| Crystal | Symmetry | System | Functional | Remark | Computed energy band gap [eV] | measured |
|---|---|---|---|---|---|---|
| CaPd2Sn2 | I4/mmm | - | PBEsol+DMFT | - | 0.00 | - |
| Mg2WN3 | C2/c | - | PBEsol | - | 0.00 | - |
| AlS | Pnnm | - | r2SCAN | - | 2.14 | - |
| RbYbSe2 | P63/mmc | on the lattice of KYbSe2 | HSE06 | 4f levels left out | 2.84 | - |
| CaNiSi2 | P63/mmc | +2% [0001] uniaxial strain | PBEsol | - | 0.00 | - |
| PbSn2S3 | P-3m1 | - | HSE06 | - | 0.00 | - |
| Ta4AuC2As | P-6m2 | (0001) plane strained biaxially by +1.6% | TM | - | 0.00 | - |
| RbTmO2 | R-3m | - | HSE06 | - | 0.00 | - |
| orthorhombic perovskite LaMnO3 | - | - | LAK | - | 0.00 | band gap 1.1 eV (perovskite, optical measurements) |
| MgSnSi2O6 | R3 | R3 ordering, 100% unlike pairs | HSE06 | - | 3.85 | - |
| Al7Ni5 | Pmm2 | - | HSE06 | - | 0.00 | - |
| Cs2ThBr6 | Fm-3m | - | DD-RSH-CAM | - | 7.03 | - |